Calculated properties

ordered Ga0.5Al0.5N in Pna21 was studied in HSE06, where its computed band-gap energy equals 4.4 eV.

Within r2SCAN, NaCu2Si2 in I4/mmm is found to have a computed band-gap energy of 0.0 eV.

Within G0W0 with spin-orbit coupling, YSb3Te6 in P21/m is found to have a computed band-gap energy of 0.6 eV.

ReN2H in P3m1 was studied in HSE06, where its computed band-gap energy equals 0.5 eV.

Within DD-r2SCANH with spin-orbit coupling, Tl2Ga2Se3S in C2/c is found to have a computed band-gap energy of 2.3 eV.

AgI in I4/mmm was studied in HSE06+D3, where its computed band-gap energy equals 1.3 eV. Experimentally, AgI (phase not stated) has a band gap of 2.78 eV.

Within HSE06, Sr3Lu2Si3O12 in Ia-3d is found to have a computed band-gap energy of 5.2 eV.

Cs2Ca2BiSb in P4mm was studied in r2SCAN+rVV10, where its computed band-gap energy equals 1.9 eV.

LaTh2ON3 in Pnma was studied in HSE06, where its computed band-gap energy equals 1.9 eV.

ordered AlAs0.5P0.5 in P3m1 was studied in HSE06, where its computed band-gap energy equals 2.4 eV.

Within HSE06, AgBOS in P21 is found to have a computed band-gap energy of 2.4 eV.

Within r2SCAN+rVV10, Nd2Ge2O7 in Fd-3m (remark: 4f levels left out) is found to have a computed band-gap energy of 3.3 eV.

Within HSE06, HgZnO2 in R-3m is found to have a computed band-gap energy of 2.2 eV.

CaY4Mg3Al4Hf4O24 in I-4 was studied in HSE06, where its computed band-gap energy equals 6.5 eV.

Within r2SCAN, NiCuAu6In in P1 is found to have a computed band-gap energy of 0.0 eV.

Within HSE06, Y2WO6 in P212121 is found to have a computed band-gap energy of 5.1 eV.

BeSi4O9 in C2 was studied in HSEsol, where its computed band-gap energy equals 7.5 eV.

stannite Cu2MgSnS4 was studied in DD-RSH-CAM with spin-orbit coupling, where its computed band-gap energy equals 2.1 eV. Measurements on it find a band gap of 1.6 eV.

Within HSE06, LiCuBeSnS4 in I-4 is found to have a computed band-gap energy of 2.3 eV.

Within r2SCAN+U, LiVO3 in P21/c is found to have a computed band-gap energy of 3.5 eV. Experimentally, LiVO3 (C2/c) has a band gap of 3.1 eV (powder, 295 K, diffuse reflectance).

Li3Mg13Al13As4Se8S20 in P-42m was studied in r2SCAN, where its computed band-gap energy equals 3.3 eV.

CaBe2As2 in P-3m1 was studied in HSE06, where its computed band-gap energy equals 1.2 eV.

Within r2SCAN, MgCdNiO4 in Imma is found to have a computed band-gap energy of 0.4 eV.

Within HSE06, SrO2·8H2O in P2/c is found to have a computed band-gap energy of 5.6 eV.